DFT results

Compound, Space group, System, Theory, Atomic volume [Å³ per atom], experiment
Al2Pt, I4/mcm, -, r2SCAN, 16.0, Al2Pt (Fm-3m): volume = 17.20 Å³/atom (diffraction)
ordered Ge₀.₅Si₂.₅N₄, R3̄m, at 1.5 GPa, PBE, 8.7, -
ScTaSb₂Cl₂, P2/m, -, PBE+D3(BJ), 23.0, -
Ba3ZrTi2O9, P4/mmm, -, PBE, 13.9, -
barium triselenide, P4̄2₁m, +2.25% (001) biaxial strain, r2SCAN, 29.8, unstrained BaSe3 (P-421m): volume = 28.15 Å³/atom (diffraction)
ordered Sn₀.₃₁₂₅Ge₀.₆₈₇₅, P3m1, at 3 GPa, revPBE+D3(BJ), 25.1, -
CrFeAs2, P-3m1, +0.5% biaxial strain in the (0001) plane, PBE, 15.1, -
Cd₃Hg₃SeTe₅, Cm, -1% strain applied along the [100] axis, PBEsol, 33.4, -
TiFe₁₅Al₄, P4/mmm, -, PBE, 12.2, -
Hg₃Cd₄SeTe₆, Cm, -, PET-MAD-S 1.6 (machine-learned potential), 34.4, -
ordered Sn₀.₅Ge₀.₅O, Cmc2₁, -, rev-vdW-DF2, 16.5, -
rock-salt HfC, Fm-3m, -, PBEsol, 12.3, -
WC-type niobium(III) nitride, -, -1.5% (0001) biaxial strain, RPBE, 10.9, unstrained NbN (P-6m2): volume = 10.44 Å³/atom (diffraction)
Bi₃Sb₂Te₅, R3̄m, +2% strain applied along the [0001] axis, PBEsol, 31.3, -
cubic double perovskite barium yttrium niobate, -, +0.5% (111) biaxial strain, RPBE, 16.0, unstrained Ba2YNbO6 (Fm-3m): volume = 14.99 Å³/atom (diffraction)
rock-salt silver monochloride, -, -, PBE+D3, 21.0, volume = 21.33 Å³/atom (diffraction)
NaMgAs, P4/nmm, -, PET-MAD-S 1.6 (machine-learned potential), 22.7, volume = 23.18 Å³/atom (diffraction)
beta-Si3N4, P63/m, started as P63/m, LDA, 10.2, "volume = 10.39 Å³/atom (150 K, diffraction)"
YSc₂N₃, P3̄m1, -, PBE, 12.6, -
ordered LiTa₀.₅Nb₀.₅O₃, R3, +2% (0001) biaxial strain, SevenNet-0 (machine-learned potential), 11.3, -
hcp elemental magnesium, -, -2.4% (112̄0) biaxial strain, PBE, 22.2, unstrained Mg (P63/mmc): volume = 23.79 Å³/atom (diffraction)
Hg4SeTe3, R3m, -, PET-OMAD-S (machine-learned potential), 33.2, -
SrAl2TiO6, P4/mmm, -, PBEsol, 9.8, -
aluminum orthotantalate, Cmmm, at 6 GPa, PET-OMAD-S (machine-learned potential), 10.1, AlTaO4 (C2/m) at ambient pressure: volume = 11.73 Å³/atom (diffraction)